Ag3Br2Cl2Cu (space group R-3m), at 1 GPa by MACE-MPA-0 (machine-learned potential) => volume per atom 21.8 Å³ per atom
GeSiO4 (space group C2), +1% biaxial strain in the (010) plane by DFT (PBE) => volume per atom 16.5 Å³ per atom
CdZnW2O8 (space group P2), +0.8% biaxial strain in the (100) plane by PET-MAD-S 1.6 (machine-learned potential) => volume per atom 11.8 Å³ per atom
SrAl2HfO6 (space group R32) by DFT (PBEsol) => volume per atom 10.1 Å³ per atom
GeO4Ti (space group P63mc) by DFT (LDA) => volume per atom 22.1 Å³ per atom
Al2AsP (space group Cc) by GFN1-xTB (tight binding) => volume per atom 21.4 Å³ per atom
Al2Ga3Sb5 (space group R3m), +1.5% uniaxial strain parallel to [11-20] by MACE-MPA-0 (machine-learned potential) => volume per atom 30.0 Å³ per atom
C15 TaV2 by SevenNet-0 (machine-learned potential) => volume per atom 15.1 Å³ per atom; vs expt.: volume = 15.29 Å³/atom (diffraction)
AlIn3Ni2 (space group Cmmm) by PET-OMat-S (machine-learned potential) => volume per atom 18.9 Å³ per atom
Cl4Hf (space group P2/c) by optB88-vdW => volume per atom 26.7 Å³ per atom; vs expt.: volume = 27.35 Å³/atom (diffraction)
cubic MoO6Sr2Zn, at 2 GPa by MACE-MPA-0 (machine-learned potential) => volume per atom 12.8 Å³ per atom; vs expt.: MoO6Sr2Zn (I4/m) at ambient pressure: volume = 12.46 Å³/atom (diffraction)
MgCuPCl (space group R3m) by DFT (LDA) => volume per atom 18.4 Å³ per atom
Fe5Co4Pd (space group P4/m), -2.4% uniaxial strain along [110] by PET-OMat-S (machine-learned potential) => volume per atom 12.0 Å³ per atom
NiPt (space group R-3m) by AM05 => volume per atom 12.9 Å³ per atom
Al2GaInSe6 (space group R3) by DFT (PBE) => volume per atom 22.8 Å³ per atom
Fe4Ge4Sc3 (space group Immm) by DFT (PBE) => volume per atom 15.7 Å³ per atom
Co2NiRuSi8 (space group C2/m), at 12 GPa by MS2 => volume per atom 12.4 Å³ per atom
CuIn2O4 (space group Fd-3m) by rVV10 => volume per atom 13.3 Å³ per atom; vs expt.: CuIn2O4 (I4/mmm): volume = 13.51 Å³/atom (diffraction)
Ge3Sn (space group P-4m2) by GFN1-xTB (tight binding) => volume per atom 26.1 Å³ per atom
W2TiN3 (space group P-6m2) by DFT (r2SCAN) => volume per atom 10.1 Å³ per atom
MgO4Zn3 (space group P3m1), +1.6% uniaxial strain parallel to [1-100] by rigid-ion Morse (force field) => volume per atom 11.8 Å³ per atom
AlNW2 (space group P63/mmc), biaxial ε_∥ = -3%, (11-20) plane by PET-OMat-S (machine-learned potential) => volume per atom 12.6 Å³ per atom
GeSnO3 (space group Pm-3m) by MS2 => volume per atom 12.8 Å³ per atom
Ag2CuSn (space group P3m1), at 2.5 GPa by DFT (r2SCAN) => volume per atom 17.6 Å³ per atom
GaBNP (space group P3m1) by r2SCAN+rVV10 => volume per atom 13.2 Å³ per atom
CdMgO4Sn2 (space group Amm2) by MACE-MPA-0 (machine-learned potential) (remark: doubtful: it relaxed to a cell whose proportions differ from the given one's by over 8%) => volume per atom 17.0 Å³ per atom
Ga8SnGeO16 (space group P-1) by GFN1-xTB (tight binding) => volume per atom 11.5 Å³ per atom
O5WZr (space group I4mm) by DFT (PBEsol) => volume per atom 19.5 Å³ per atom
AuAl3 (space group I4/mmm) by DFT (PBEsol) => volume per atom 16.2 Å³ per atom
K5SnAs3 (space group P21/c), +0.5% biaxial strain in the (001) plane by DFT (PBEsol) => volume per atom 32.2 Å³ per atom; vs expt.: unstrained K5SnAs3 (P21/c): volume = 32.29 Å³/atom (293 K, diffraction)
N2ScY (space group P-3m1) by DFT (r2SCAN) => volume per atom 13.1 Å³ per atom
CSi (space group Pmma) by GFN1-xTB (tight binding) (remark: doubtful: it relaxed to a cell whose proportions differ from the given one's by over 8%) => volume per atom 11.5 Å³ per atom; vs expt.: CSi (24-layer polytype, R3m): volume = 10.37 Å³/atom (diffraction)